Calculated properties

compound, symmetry, system, measured, method, remark, result
orthorhombic VZrHf2N4, "Pmmm, no. 47", -, -, r²SCAN, -, cell volume per atom 11.3 Å3/atom
tetragonal FeWTa2, "P4/mmm, no. 123", ferromagnetic (110) sheets with alternating magnetization, -, r²SCAN, doubtful: it includes the strain energy of another functional's geometry, energy relative to the ferromagnetically initialized state 142.3 meV per Fe atom
V3CAs, Cmcm, -, -, r²SCAN+SOC, -, ΔH_f -0.62 eV per atom
tetragonal KHBr2, "I4/mcm, no. 140", +4.5% [001]/[100] shear strain, -, GGA-PBEsol, -, strain energy 0.908 meV/atom; shear stress component 0.237 GPa
tetragonal HgCd2MgS4, "I-42m, no. 121", +1.6% axial strain in the [100] direction, -, vdW-DF3-opt2, -, electron effective mass m* 0.13 m_e
BaIrGa2, R-3m, -, -, DFT-LDA, -, density of electronic states g(E) within roughly 0.2 eV on either side of the Fermi level 0.690 states/eV per atom; Fermi velocity averaged over the Fermi surface 5.276 10⁵ m/s
yttrium zirconate pyrochlore, -, "[001] axis strained by +3.6%, remaining dimensions unchanged", -, HSEsol, -, theoretical E_g^dir 4.394 eV
Sr4CuAuAs2, P4/mmm, -, -, GGA-PBEsol, -, isotropic shear modulus μ (Hill approximation) 29.27 GPa; modulus of elasticity (Hill average) 72.30 GPa; elastic modulus C11 83.09 GPa; elastic modulus C12 34.02 GPa; elastic modulus C13 20.00 GPa; elastic modulus C33 95.17 GPa
Ta4AuC2Bi, P-6m2, -, -, r²SCAN, -, ΔH_f -0.30 eV per atom
CaMnF6, R-3, -, -, GGA-PBEsol, -, incompressibility 12 GPa
orthorhombic Al5P2As3, "Imm2, no. 44", -, -, HSE, -, theoretical band-gap energy 2.02 eV
rhombohedral zinc silicon nitride, "R-3m, no. 166", -, -, WC, -, theoretical band-gap energy 0.00 eV
rhombohedral AlGaIn5N7, "R3m, no. 160", -, -, r²SCAN, -, lattice constant a 3.191 Å; c lattice constant 55.10 Å; density ρ 7.883 g/cc; mean nearest-neighbour distance 2.239 Å; shortest In nearest-neighbour distance 2.295 Å; maximum distance from In to its first-shell neighbors 2.325 Å
trigonal CdZnSn2Te4, "P3m1, no. 156", -, -, rev-vdW-DF2, doubtful: the gap is so narrow that the bands may be crossed or inverted, theoretical E_g^dir 0.341 eV
orthorhombic zirconium trisulfide, "Cmcm, no. 63", +1.5% axial strain in the [001] direction, "unstrained ZrS3 (P21/m): hole mass = 0.49 m_e (along a, nano-ARPES)", r²SCAN+D3(BJ), -, hole conductivity effective mass (directional harmonic mean) 1.867 m_e; strain energy 2.051 meV/atom; applied uniaxial stress (σ > 0 for tension) 2.110 GPa
monoclinic SnMgAs2, "Cm, no. 8", -, -, r²SCAN, -, ΔH_f -0.36 eV per atom
monoclinic TiIrScSi2, "C2/m, no. 12", -, -, MS-B86bl, doubtful: it includes the strain energy of another functional's geometry, ΔH_f -0.88 eV per atom
Ni7Cu2, P-31m, -, -, r²SCAN, -, cell volume per atom 10.7 Å3/atom
NdRh6Ge4, P-6m2, at 8 GPa, -, r²SCAN, -, R at 589 nm 52.93 %; optical constant n at 589 nm 3.447; 589 nm extinction coefficient 3.085; optical constant n at 193 nm 1.871; 193 nm extinction coefficient 1.948
SrZrTeO6, P312, at 3 GPa, -, MACE-MPA-0 (machine-learned potential), -, cell volume per atom 15.0 Å3/atom
tetragonal Al5SiTe4, "I4/m, no. 87", -, -, PET-OMat-S (machine-learned potential), -, lowest zone-centre optic mode frequency (negative when imaginary) 47.12 1/cm
rhombohedral ZrMnSc2O6, "R3, no. 146", -, -, rigid-ion Morse (force field), -, isotropic shear modulus μ (Hill approximation) 82.51 GPa; modulus of elasticity (Hill average) 214.1 GPa; elastic modulus C11 294.2 GPa; elastic modulus C12 130.8 GPa; elastic modulus C13 121.4 GPa; elastic modulus C33 256.6 GPa
tetragonal TiCuAu2Te4, "I-42m, no. 121", -, -, GGA-PBEsol, -, cell volume per atom 28.3 Å3/atom
tetragonal IrFeCaGe2, "I-4m2, no. 119", "(100) biaxial strain, ε = +0.75%", -, HISS, -, theoretical band-gap energy 0.00 eV